Formula & Space group & Case & Method & Remark & Result & lab value \\
\hline
TaInBa2O6 & P4/mmm & (110) in-plane biaxial strain of -1.5% & GGA-PBE & doubtful & hole mass (harmonic mean over directions) 0.641 m_e & - \\
NbBiLi2O6 & R3 & - & SevenNet-0 (machine-learned potential) & - & shear modulus (Hill average) 51.99 GPa; Young's modulus (Hill average) 128.7 GPa; elastic constant C11 143.9 GPa; elastic constant C12 44.97 GPa; elastic constant C13 50.03 GPa; elastic constant C33 159.6 GPa & - \\
SnPb3S4 & P4/mmm & same cell size and shape as Pb3SnSe4 & PBEsol0 & - & calculated band gap 1.33 eV & - \\
LuF3 & P-3m1 & external pressure of 12 GPa & GGA-PBEsol & - & static permittivity 8.8 & LuF3 (Pnma) at ambient pressure: static permittivity 9.093 (along a, 295 K, polarized infrared reflectance) \\
Al2PSb & R3m & - & LDA & - & volume 24.0 Å³/atom & - \\
Cu6Ca2P5 & I4/mmm & (001) in-plane biaxial strain of +1% & GGA-PBE & - & volume 15.4 Å³/atom & - \\
Mo2SSe3 & - & two-dimensional structure, +0.8% equibiaxial in-plane strain & r²SCAN & - & mean electron mass 0.46 m_e & - \\
HfIn2MgO6 & P-3m1 & +2.25% strain along [11-20], no Poisson relaxation & GGA-PBEsol & doubtful & hole mass (harmonic mean over directions) 1.482 m_e & - \\
ZrHfPb2O6 & P4/mmm & - & GGA-PBEsol & without LO-TO splitting & top optical phonon 758 cm-1 & - \\
In4TeSe2S & Fmm2 & -3% biaxial strain in (001), no Poisson relaxation & PET-OMAD-S (machine-learned potential) & - & energy relative to the unstrained cell 12.55 meV/atom; mean in-plane stress, positive in tension -2.693 GPa & - \\
InScY2N4 & R3m & (11-20) in-plane biaxial strain of +2.4% & PET-MAD-S 1.6+D3(BJ) (machine-learned potential) & - & volume 13.6 Å³/atom & - \\
Sn8AuSb & C222 & (001) in-plane biaxial strain of +1.5% & r²SCAN & - & volume 28.0 Å³/atom & - \\
ZnCa3F8 & Cmmm & - & GGA-PBE & - & volume 15.5 Å³/atom & - \\
NbO2 & - & sheet, -0.5% biaxial strain in its plane & MS2 & - & calculated band gap 0.00 eV & - \\
InScN2 & P3m1 & - & GGA-PBE & - & lowest optical phonon at the zone centre (negative if imaginary) 120.1 cm⁻¹ & - \\
Cd2SSe & P3m1 & (0001) in-plane biaxial strain of -1.2% & GGA-PBE & - & lowest optical phonon at the zone centre (negative if imaginary) 37.10 cm⁻¹ & - \\
PbSn2Si5 & Pm & - & GGA-PBE & - & volume 26.3 Å³/atom & - \\
Au2Pb & Fd-3m & +3.6% biaxial strain in the (110) plane, other dimensions held & SevenNet-0 (machine-learned potential) & - & energy relative to the unstrained cell 25.88 meV/atom; mean in-plane stress, positive in tension 4.549 GPa & - \\
PbMg2 & Fm-3m & uniaxial [001] strain of -1.5% & GGA-PBE & - & volume 27.3 Å³/atom & unstrained PbMg2 (Fm-3m): volume 26.38 Å³/atom (293 K, diffraction) \\
NiCo2Si6 & Fmmm & - & LDA & - & density of states within about 0.4 eV of the Fermi level 0.265 states/eV per atom & - \\
AlScYN3 & Imm2 & - & GGA-PBEsol & doubtful & mean electronic relative permittivity 9.573; long-wavelength refractive index (mean over directions) 3.094 & - \\
MoWSi4 & P2 & - & GGA-PBEsol & - & shortest distance from Si to its first shell of neighbours 2.546 Å; longest distance from Si to its first shell of neighbours 2.683 Å & - \\
PbO & - & two-dimensional structure, uniaxial strain ε_yy = +3%, y in-plane and ⊥ shortest lattice vector & GGA-PBE & - & electron affinity 2.00 eV & - \\
KSn2SbF2 & P-6m2 & at 2 GPa & LAK & - & density of states within about 0.2 eV of the Fermi level 0.117 states/eV per atom & - \\